{"formula": "tetragonal PbGeP₂", "sg": "I4̄2d", "case": "fixed CdGeP₂ cell", "xc": "PBEsol", "remark": "without LO-TO splitting", "ω_max(Γ) [cm^-1]": 435}
{"formula": "tetragonal Ga₃NAs₂", "sg": "I4̄m2", "case": "(001) biaxial strain, ε = +1.5%", "xc": "r2SCAN", "remark": "without LO-TO splitting", "ω_max(Γ) [cm^-1]": 437}
{"formula": "tetragonal Pd₃Pt₄Si", "sg": "I4/mmm", "xc": "PET-OMat-S (machine-learned potential)", "remark": "without LO-TO splitting", "ω_max(Γ) [cm^-1]": 240}
{"formula": "orthorhombic GaNbO₄ (gallium niobate)", "sg": "Pnc2", "xc": "PET-OMAD-S (machine-learned potential)", "remark": "without LO-TO splitting", "ω_max(Γ) [cm^-1]": 823}
{"formula": "tetragonal AgMgBa", "sg": "P4/nmm", "xc": "PBEsol", "remark": "without LO-TO splitting", "ω_max(Γ) [cm^-1]": 212}
{"formula": "orthorhombic AgLi₃Ba₄P₄", "sg": "Imm2", "xc": "PBEsol", "remark": "without LO-TO splitting", "ω_max(Γ) [cm^-1]": 377}
{"formula": "triclinic AgCuSrGeS₃Se", "sg": "P1", "xc": "PBEsol", "remark": "without LO-TO splitting", "ω_max(Γ) [cm^-1]": 382}
{"formula": "tetragonal Bi₄GaIn₃", "sg": "P4̄m2", "xc": "HSE06", "remark": "without LO-TO splitting", "ω_max(Γ) [cm^-1]": 181}
{"formula": "monoclinic AlGaZnS₂O₂", "sg": "C2", "case": "(001) biaxial strain, ε = +2%", "xc": "MACE-MPA-0 (machine-learned potential)", "remark": "without LO-TO splitting", "ω_max(Γ) [cm^-1]": 652}
{"formula": "MgNa2SnSSe3", "sg": "Cm", "case": "on the lattice of MgAg2SnSSe3", "xc": "r2SCAN", "remark": "without LO-TO splitting", "ω_max(Γ) [cm^-1]": 349}
{"formula": "trigonal Zr₃SSe₅", "sg": "P3m1", "case": "+2% biaxial (0001) strain at constant perpendicular cell length", "xc": "PET-OMat-S+D3(BJ) (machine-learned potential)", "remark": "without LO-TO splitting", "ω_max(Γ) [cm^-1]": 298}
{"formula": "cubic Laves phase Ru₂La", "xc": "optPBE-vdW", "remark": "without LO-TO splitting", "ω_max(Γ) [cm^-1]": 219}
{"formula": "K2MgCdSb2", "sg": "P-4m2", "xc": "PET-OMAD-S (machine-learned potential)", "remark": "without LO-TO splitting", "ω_max(Γ) [cm^-1]": 235}
{"formula": "orthorhombic Ca₂CuO₃ (dicalcium cuprate)", "sg": "Immm", "case": "uniaxial [001] strain of +0.5%", "measured": "unstrained Ca2CuO3 (Immm): highest zone-centre phonon = 670 cm⁻¹ (powder, FTIR transmission)", "xc": "PBEsol", "remark": "without LO-TO splitting", "ω_max(Γ) [cm^-1]": 661}
{"formula": "rhombohedral AuLiH₂", "sg": "R3̄m", "case": "[112̄0] axis strained by -3%, remaining dimensions unchanged", "xc": "MACE-MPA-0 (machine-learned potential)", "remark": "without LO-TO splitting", "ω_max(Γ) [cm^-1]": 1968}
{"formula": "trigonal Al₃BP₃Sb", "sg": "P3m1", "case": "external pressure of 6 GPa", "xc": "r2SCAN", "remark": "doubtful: the k-mesh, or the interpolation on it, may be too coarse; without LO-TO splitting", "ω_max(Γ) [cm^-1]": 573}